Computed values

GGA-PBEsol gives L10 NiPt (space group P4/mmm) (+1.5% shear strain between [001] and [100]) a DOS within ~0.2 eV of EF of 1.585 states/eV per atom, a Fermi-surface average of vF of 3.059 10⁵ m/s, a spin polarisation near the Fermi level of -37.16 %, a highest spin moment of any atom of 0.632 μ_B, a strain energy Es of 1.265 meV/atom and a tangential stress of 2.054 GPa. In experiments on unstrained Ni0.5Pt0.5 (alloy, Fm-3m), the ordered moment is 0.28 μB (for Ni, magnetic diffuse neutron scattering).

r²SCAN gives SnSe2 (space group R3m) (at 0.5 GPa) a calculated band gap of 0.00 eV. In the lab, SnSe2 (P-3m1) shows a band gap of 1.0 eV (n-type).

r²SCAN predicts that Zr4Ti4CuAg3 (space group Cm) (+3% biaxial strain in the (010) plane, other dimensions held) has a DOS within ~0.4 eV of EF of 0.809 states/eV per atom, a strain energy Es of 24.09 meV/atom and an average in-plane stress (tensile positive) of 6.552 GPa.

r²SCAN gives orthorhombic Ni₄In (space group Imma) an atomic volume of 12.3 Å^3/atom.

r2SCANh predicts that monoclinic Al₂SeS (space group P2₁/m) (using the Ga₂SeS cell parameters) has a calculated minimum vertical band gap of 2.742 eV.

PET-OMat-S (machine-learned potential) predicts that orthorhombic YCd₄ (space group Pmma) has a min. optical phonon freq. at Γ (imag. as negative) of 34.66 cm⁻¹.

HSE gives tetragonal niobium monoxide (NbO) (space group I4̄m2) a DOS within ~0.4 eV of EF of 0.522 states/eV per atom.

GGA-PBEsol gives Ti4Ir2Co4NiPtAl4 (space group I-42m) (-2% uniaxial strain along [001]) an atomic volume of 12.9 Å^3/atom.

GGA-PBEsol gives rhombohedral HgZn₆S₇ (space group R3m) an atomic volume of 20.0 Å^3/atom.

r2SCAN+rVV10 gives trigonal Zr₄S₆SeTe (space group P3m1) a cell length a of 3.723 angstrom, a length of lattice vector c of 24.15 angstrom, a D_calc of 4.375 g/cm^3 and a mean nearest-neighbour distance of 2.604 angstrom.

GGA-PBEsol gives monoclinic CdMnS₂ (space group Cm) (-1% isotropic strain within the (100) plane) (remark: doubtful) a conduction-band effective mass of 0.27 m0.

HSE gives BaCaZnP2 (space group Cmc21) a calculated minimum vertical band gap of 1.391 eV and a directionally averaged hole effective mass (harmonic mean) of 0.456 m0.

GGA-PBEsol predicts that tetragonal LaFeSnN (space group P4/nmm) (AFM stacking of FM (001) layers) has a DOS within ~0.4 eV of EF of 0.445 states/eV per atom, a highest spin moment of any atom of 2.190 μ_B and a total energy with respect to the ferromagnetically initialised solution of 1.48 meV per Fe atom.

r²SCAN gives BaSr2Ca3O6 (space group C2) a calculated minimum vertical band gap of 3.177 eV.

HSEsol predicts that tetragonal Pt₂Ni₃ (space group I4/mmm) (remark: doubtful) has an atomic volume of 12.6 Å^3/atom.

GGA-PBEsol gives tetragonal PZO (PbZrO₃) (space group P4mm) (using the PbSnO₃ cell parameters) a conduction-band effective mass of 0.31 m0.